Simulation summary

Q: What does vdW-DF2 give for CuSbSn (space group R-3m) (remark: doubtful: it includes the strain energy of another functional's geometry)?
A: The formation energy from the elements is 0.38 eV/atom.

Task: estimate the PET-OMAD-S (machine-learned potential) result for tetragonal In4 Sc5 Sn1 (space group P4/mmm).
Answer: isotropic shear modulus μ (Hill approximation) 36.78 GPa, E_VRH 93.78 GPa, C11 107.4 GPa, C12 39.40 GPa, C13 56.94 GPa and C33 105.7 GPa

Q: What does r²SCAN+D4 give for C6H4ClNO (space group P21) (+1% biaxial strain in the (100) plane)?
A: The cell volume per atom is 11.8 Å3/atom.

Q: What does PBEsol+D3(BJ)-ATM+SOC give for tetragonal In1 Sb2 Sn1 (space group P4/mmm) (biaxially strained by -2% in the (001) plane) (remark: doubtful: the k-mesh, or the interpolation on it, may be too coarse)?
A: The D(E) averaged from about 0.2 eV below to about 0.2 eV above EF is 0.459 states/eV per atom and the average electron speed at the Fermi level is 9.193 10⁵ m/s.

Task: estimate the PBEsol result for tetragonal Fe5 Si7 (space group I4mm).
Answer: cell volume per atom 12.4 Å3/atom

Task: estimate the r²SCAN+D3(BJ) result for hcp aluminum (+1.6% uniaxial strain parallel to [0001]).
Answer: D(E) averaged from about 0.2 eV below to about 0.2 eV above EF 0.383 states/eV per atom and average electron speed at the Fermi level 15.16 10⁵ m/s

Q: What does HSE06 give for Y2Ga4ScAlN8 (space group Amm2)?
A: The calculated bandgap energy is 2.73 eV.

Task: estimate the PBEsol result for rhombohedral C6 Si5 Sn1 (space group R3) (-1% uniaxial strain parallel to [0001]).
Answer: cell volume per atom 11.1 Å3/atom

Task: estimate the r²SCAN+rVV10 result for tetragonal Al4 Cu1 Ni1 Ru2 (space group P4mm).
Answer: D(E) averaged from about 0.2 eV below to about 0.2 eV above EF 0.430 states/eV per atom

Task: estimate the PBEsol result for rhombohedral Cd2 In1 O6 Sb1 (space group R3).
Answer: CBM effective mass 0.15 mₑ

Task: estimate the PET-OMat-S (machine-learned potential) result for tetragonal Co1 Ge3 La1 (space group I4mm) (biaxially strained by +1% in the (001) plane).
Answer: energy relative to the unstrained structure 2.243 meV/atom and average in-plane stress (tensile positive) 1.792 GPa

Q: What does vdW-DF3-opt2 give for trigonal Nb2 Re1 S8 Zr1 (space group P3m1)?
A: The formation energy from the elements is -1.09 eV/atom.

Task: estimate the MACE-MPA-0 (machine-learned potential) result for trigonal Mg1 Se6 Zn5 (space group P3m1).
Answer: formation energy from the elements -0.81 eV/atom

Task: estimate the PBEsol result for YAlGeO5 (space group Pbam) (remark: doubtful).
Answer: hole effective mass mh* harmonically averaged over directions 1.311 mₑ

In the lab, unstrained CuGaO2 (Pna21) shows a volume of 11.90 Å³/atom (293 K, diffraction).
Q: What does r2SCAN give for wurtzite-derived beta-copper gallium oxide (-1.6% uniaxial strain parallel to [001])?
A: The cell volume per atom is 11.8 Å3/atom.

Task: estimate the PBEsol result for monoclinic Ag2 Cd1 S2 Se2 Si1 (space group C2) (+0.8% uniaxial strain parallel to [010]).
Answer: CBM effective mass 0.12 mₑ

Q: What does r2SCAN give for trigonal Cd5 S5 Te1 Zn1 (space group P3m1)?
A: The isotropic shear modulus μ (Hill approximation) is 16.96 GPa, the E_VRH is 46.34 GPa, the C11 is 79.67 GPa, the C12 is 46.55 GPa and the C13 is 42.07 GPa.

Q: What does PBEsol give for monoclinic Ag3 P11 (space group Cm) (biaxially strained by +2% in the (100) plane)?
A: The median photon energy of the optical transitions is 3.529 eV, the energy relative to the unstrained structure is 5.771 meV/atom and the average in-plane stress (tensile positive) is 2.333 GPa.

Q: What does r2SCAN give for monoclinic Co2 Mn1 Pt8 (space group C2/m)?
A: The D(E) averaged from about 0.4 eV below to about 0.4 eV above EF is 0.798 states/eV per atom, the degree of spin polarisation around EF is -17.33 % and the max. atomic spin moment ms is 3.977 μ_B.

Q: What does PBEsol give for monoclinic Na1 Sb1 Te2 (space group C2/c)?
A: The cell volume per atom is 30.8 Å3/atom.

Q: What does MACE-MPA-0 (machine-learned potential) give for orthorhombic lutetium tantalate (space group Cmc2_1) (remark: without LO-TO splitting)?
A: The highest-frequency Γ mode without LO–TO splitting is 922 cm-1.

Q: What does PBEsol give for rhombohedral Co3 Ni4 (space group R3)?
A: The a is 6.475 Å, the c is 5.988 Å, the D_calc is 9.430 g/cm^3, the average distance from each atom to its closest neighbor is 2.435 Å, the smallest first-neighbour distance of nickel is 2.436 Å and the maximum first-shell bond length around nickel is 2.463 Å.

Q: What does r2SCAN give for monoclinic C4 Hf2 Sc1 V1 (space group P2/m) (lattice fixed to that of ScHf2TaC4)?
A: The D(E) averaged from about 0.2 eV below to about 0.2 eV above EF is 0.179 states/eV per atom.

Q: What does PET-MAD-S 1.6 (machine-learned potential) give for Fr2NiH4 (space group I4/mmm) (at 3 GPa)?
A: The cell volume per atom is 21.5 Å3/atom.

Task: estimate the HSEsol result for orthorhombic Ag5 Pd4 (space group Immm).
Answer: D(E) averaged from about 0.2 eV below to about 0.2 eV above EF 0.231 states/eV per atom

Q: What does r2SCAN give for Ba2Ag2Pd2Sb3 (space group I-4m2)?
A: The D(E) averaged from about 0.2 eV below to about 0.2 eV above EF is 0.192 states/eV per atom, the isotropic shear modulus μ (Hill approximation) is 25.82 GPa, the E_VRH is 67.43 GPa, the C11 is 98.18 GPa, the C12 is 30.68 GPa and the C13 is 40.80 GPa.

Task: estimate the r2SCAN result for Mg3Y3Au2Cu (space group P-62m) (-2.4% biaxial strain in the (11-20) plane).
Answer: lattice strain perpendicular to the (11-20) planes 2.671 %

Task: estimate the PBEsol+DMFT result for triclinic C12H14MnN4O14 (space group P-1) (at a pressure of 1 GPa).
Answer: largest long-lived d-shell local moment in the paramagnetic state 4.731 μ_B and instantaneous d-shell moment (maximum over sites) 4.759 μ_B

In the lab, Sr2In2O5 (Ima2) shows a = 15.84, b = 6.049, c = 5.81 Å (diffraction, on the paper's own axes).
Q: What does HSE06 give for brownmillerite Sr2In2O5 (-1.5% uniaxial strain parallel to [010])?
A: The a is 15.96 Å, the b-axis length is 5.982 Å, the c is 5.864 Å, the D_calc is 5.753 g/cm^3, the average distance from each atom to its closest neighbor is 2.157 Å and the smallest first-neighbour distance of indium is 2.022 Å.

Q: What does r²SCAN+rVV10 give for Mo2PtS6 (space group C2/m) (at 6 GPa)?
A: The calculated bandgap energy is 0.00 eV.

Task: estimate the r2SCAN result for tetragonal Ag1 Au1 Lu1 (space group I4mm).
Answer: θD from elastic constants 222.3 K

Task: estimate the rVV10 result for triclinic C16H22Br6F2N2Sn (space group P-1).
Answer: B0 13 GPa